Calculated properties

NO₂I (Pmmn); HSE06 hybrid DFT; calculated bandgap 2.29 eV
CoGeSe₃ (P4₂/mcm); r2SCAN meta-GGA; calculated bandgap 0.82 eV
YCuZnAs₂ (P3m1); HSE06 hybrid DFT; calculated bandgap 0.46 eV
CaZrSe₂ (P6₃/mmc); HSE06 hybrid DFT; calculated bandgap 0.40 eV
Na₂AgP (P6₃/mmc); HSE06 hybrid DFT; calculated bandgap 0.23 eV
AgMnInTe₃ (Cm); HSE06 hybrid DFT; calculated bandgap 1.30 eV
NiFeO₂ (C2/m); r2SCAN+U+rVV10; calculated bandgap 1.83 eV
LaAl (Cmcm); r2SCAN meta-GGA; calculated bandgap 0.00 eV; vs measured: band gap 0 eV (a metal, no gap)
Ag₃BiS₃ (R3c); HSE06 hybrid DFT; calculated bandgap 1.50 eV
La₂ICl₂ (C2/m); HSE06 hybrid DFT; calculated bandgap 0.67 eV
Rb₂BaCdBi₂ (Pmc2₁); HSE06 hybrid DFT; calculated bandgap 0.21 eV
LiBPO4F (Cc); HSE06 hybrid DFT; calculated bandgap 8.83 eV
K₂RhO₂ (Immm); r2SCAN meta-GGA; calculated bandgap 0.00 eV
Tl3BaInTe3 (Fmm2); r2SCAN+rVV10; calculated bandgap 0.40 eV
NbI₄Cl (I4); HSE06 hybrid DFT; calculated bandgap 1.59 eV
α-ZrI2 (P21/m); HSE06 hybrid DFT; calculated bandgap 0.65 eV; vs measured: band gap 0.1 eV (α (β-MoTe2 type), approximate, electrical)
LiSnN (P3m1); vdW-DF-cx; calculated bandgap 0.80 eV
Cs3RbI4 (Pm-3m); HSE06 hybrid DFT; calculated bandgap 4.91 eV
Ra₂FeMoO₆ (P6₃mc); r2SCAN meta-GGA; calculated bandgap 0.30 eV
cubic Rb₃Bi; HSE06 hybrid DFT; calculated bandgap 0.64 eV
KAlTe₂ (I4̄2d); an optimally tuned hybrid with spin-orbit coupling; calculated bandgap 3.69 eV
Na3GaGeO5 (P21/c); r2SCANh; calculated bandgap 4.25 eV
GaAl(PO₄)₂ (C2); r2SCAN meta-GGA; calculated bandgap 5.75 eV
ZnMn2Se3 (Imm2); HSE06 hybrid DFT; calculated bandgap 2.94 eV